Calculated properties

AgHg<sub>2</sub>InSe<sub>4</sub> [#40] was studied in GAM, where its calculated band gap equals 0.00 eV. In the lab, unstrained MnCN2 (R-3m) shows a band gap of 3.4 eV (powder, 295 K, N K-edge X-ray emission and absorption). Within HSE, MnCN<sub>2</sub> (manganese(II) carbodiimide) [#187] (fixed FeCN<sub>2</sub> cell) (remark: doubtful) is found to have a calculated band gap of 1.60 eV. V<sub>4</sub>PbC<sub>2</sub>As [#187] was studied in HSE, where its calculated band gap equals 0.00 eV. Ba2SrCdTe4 [P2/m] was studied in LDA, where its calculated band gap equals 0.76 eV. Mg<sub>3</sub>BN<sub>3</sub> (magnesium boronitride) [#123] (under biaxial strain of +2% in the (001) plane, other dimensions fixed) was studied in HSE, where its calculated band gap equals 1.18 eV. Within HSE, LaMnSiN [P4/nmm] (-3.6% uniaxial strain along [001], other dimensions held) is found to have a calculated band gap of 0.00 eV. Within evGW0@r2SCAN, Ba<sub>3</sub>SnF<sub>2</sub> [#63] (under 1 GPa) is found to have a calculated band gap of 1.43 eV. When unstrained ZrO2 (phase not stated) is measured, the band gap is 5.8 eV. orthorhombic-I zirconium(IV) oxide (under biaxial strain of -1.6% in the (001) plane) was studied in vdW-DF2, where its calculated band gap equals 3.84 eV. Within CAM-B3LYP, La<sub>2</sub>SnBr<sub>2</sub> [#166] (fixed La<sub>2</sub>SnI<sub>2</sub> cell) is found to have a calculated band gap of 3.64 eV. Within GW (G0W0@HSE06), HfAl2F8 [C2/m] is found to have a calculated band gap of 6.61 eV. Within SCAN+rVV10, Hg3Zn3Se4Te2 [P3m1] (-4.5% uniaxial strain along [0001]) (remark: doubtful: the gap is so narrow that the bands may be crossed or inverted) is found to have a calculated band gap of 0.07 eV. Within r²SCAN, GeSiC<sub>3</sub> [#44] (under 2.5 GPa) is found to have a calculated band gap of 0.00 eV. Within HSE, Na<sub>2</sub>CdBr<sub>4</sub> [#65] (-2.25% strain along the [001] axis, no transverse cell relaxation) is found to have a calculated band gap of 4.38 eV. Within LDA, MnPt4Cu3 [Pmmm] is found to have a calculated band gap of 0.00 eV. Within HSE06@PBE, Cd<sub>5</sub>PbS<sub>3</sub>Se<sub>3</sub> [#156] is found to have a calculated band gap of 1.69 eV. BiAsSb<sub>2</sub>S<sub>3</sub>Te<sub>3</sub> [#6] was studied in HSE06+D3(BJ), where its calculated band gap equals 0.37 eV. In the lab, unstrained LiTaO3 (R3c) shows a band gap of 4.64 eV (optical absorption edge). Within SOGGA, ferroelectric lithium metatantalate [#161] (sheared by +1.12% between the [0001] and [11-20] axes) is found to have a calculated band gap of 3.74 eV. Cd<sub>3</sub>MnS<sub>3</sub>Se [#38] was studied in r2SCANh, where its calculated band gap equals 1.86 eV. Mg<sub>3</sub>Hg<sub>2</sub>STe<sub>4</sub> [#160] (ε_[1-100] = +1%, uniaxial) was studied in r²SCAN, where its calculated band gap equals 0.74 eV. Within r²SCAN, Zr<sub>4</sub>CrN<sub>5</sub> [#166] is found to have a calculated band gap of 0.00 eV. SbSeCl [P63mc] was studied in MS1, where its calculated band gap equals 1.16 eV. FeZn<sub>13</sub> [#12] (under biaxial strain of +2.4% in the (001) plane) was studied in GGA-PBEsol, where its calculated band gap equals 0.00 eV. Within LDA, LiVBr4 [P2/m] (spins 120° spiral) is found to have a calculated band gap of 0.00 eV. Within HSE, CoAu<sub>2</sub>AgIn<sub>2</sub> [#160] (fixed PdAu<sub>2</sub>AgIn<sub>2</sub> cell) is found to have a calculated band gap of 0.00 eV.